DFT results

With DFT-HSE06, we obtain for BiO$_{4}$Y (space group No. 15) a calculated band-gap energy of 2.5 eV.
Calculations on CoMnSi$_{4}$ (space group No. 123) with rSCAN yield a calculated band-gap energy of 0.0 eV.
Calculations on Al5N2P2Sb (space group R3m) (+2.25% uniaxial strain along [11-20], other dimensions held) with HSE12s yield a calculated band-gap energy of 0.0 eV.
With mBEEF, we obtain for Ag$_{8}$HgSr$_{2}$Zn (space group No. 187) a calculated band-gap energy of 0.0 eV.
With DFT-PBEsol, we obtain for Pt2AgSn (space group Fm-3m) a calculated band-gap energy of 0.0 eV.
With DFT-HSE06, we obtain for Au$_{5}$Sc (space group No. 216) a calculated band-gap energy of 0.0 eV.
Calculations on ordered Sc$_{0.75}$Al$_{0.25}$N (space group No. 221) with B3LYP yield a calculated band-gap energy of 1.9 eV.
With DFT-HSE06, we obtain for Cu$_{7}$Si (space group No. 225) (uniaxially strained by +1% along [110], zero transverse strain) a calculated band-gap energy of 0.0 eV.
With DFT-HSE06, we obtain for LaRh$_{2}$Zn$_{3}$ (space group No. 191) (uniaxially strained by +1% along [1-100]) a calculated band-gap energy of 0.0 eV.
With DFT-HSE06, we obtain for Ag$_{4}$AlSc (space group No. 216) (in the ScCu$_{4}$Al lattice) a calculated band-gap energy of 0.0 eV.
Calculations on ordered SrBr$_{0.5}$Cl$_{1.5}$ (space group No. 115) with DFT-PBEsol yield a calculated band-gap energy of 4.7 eV.
Calculations on SbAlF6 (space group R-3) (on the lattice of IrAlF6) with SCAN+rVV10 yield a calculated band-gap energy of 4.5 eV.
Calculations on NbS (space group No. 8) with HSE12s yield a calculated band-gap energy of 0.0 eV.
Calculations on LiAlCl4 (space group I-4, tetragonal) with DFT-HSE06 yield a calculated band-gap energy of 7.2 eV.
Calculations on BiSb$_{3}$Sc$_{4}$Se$_{4}$ (space group No. 107) with HISS yield a calculated band-gap energy of 0.0 eV.
With PBEsol+DMFT, we obtain for AsCu$_{2}$S$_{8}$Sb (space group No. 5) a calculated band-gap energy of 1.0 eV.
Calculations on W2AuPd3 (space group Pmm2) with HSE03 yield a calculated band-gap energy of 0.0 eV.
With LAK, we obtain for LaAuZn (space group P-6m2) a calculated band-gap energy of 0.0 eV.
With DFT-HSE06, we obtain for LaZnGa3 (space group I4mm) a calculated band-gap energy of 0.0 eV.
Calculations on BaInSr$_{2}$ (space group No. 99) with DFT (LDA) yield a calculated band-gap energy of 0.0 eV.
With DFT-PBEsol, we obtain for NaScTe$_{2}$ (space group No. 113) (in the ScAgTe$_{2}$ lattice) a calculated band-gap energy of 0.4 eV. Measurements on unstrained NaScTe2 (R-3m) find a band gap of 1.2 eV (powder, optical absorption).
With DFT-r2SCAN, we obtain for Ba$_{2}$Lu$_{2}$O$_{5}$ (space group No. 123) (under an applied pressure of 12 GPa) a calculated band-gap energy of 2.2 eV.
Calculations on LiSrP (space group P4/nmm) with GAM yield a calculated band-gap energy of 1.0 eV.
With r2SCAN+rVV10, we obtain for TiNb3 (space group Immm) a calculated band-gap energy of 0.0 eV.
Calculations on HP1-S$_{2}$Si (uniaxially strained by +2.4% along [010]) with N12-SX yield a calculated band-gap energy of 4.4 eV.
With DD-r2SCANH, we obtain for Ca$_{2}$FN (space group No. 166) a calculated band-gap energy of 3.8 eV.
Calculations on InIrRuSn (space group No. 44) with rMS-RPBEl yield a calculated band-gap energy of 0.0 eV.
With DFT-HSE06, we obtain for IrTiZr (space group No. 74) a calculated band-gap energy of 0.0 eV.
With r2SCAN+D3(BJ)-ATM, we obtain for CsKAg2ZrS4 (space group P2) (+1.2% biaxial strain in the (010) plane) a calculated band-gap energy of 2.4 eV.
Calculations on Se$_{6}$Ti$_{2}$Zr (space group No. 164) (uniaxially strained by -1.2% along [1-100]) with HSE06+D3(BJ) yield a calculated band-gap energy of 0.0 eV.
Calculations on Ga$_{2}$In$_{2}$S$_{3}$Se (space group No. 160) ((0001)-plane biaxial strain: -1%) with rVV10 yield a calculated band-gap energy of 0.5 eV.
Calculations on Cd$_{2}$S$_{3}$SeSn$_{2}$ (space group No. 8) with HISS yield a calculated band-gap energy of 1.8 eV.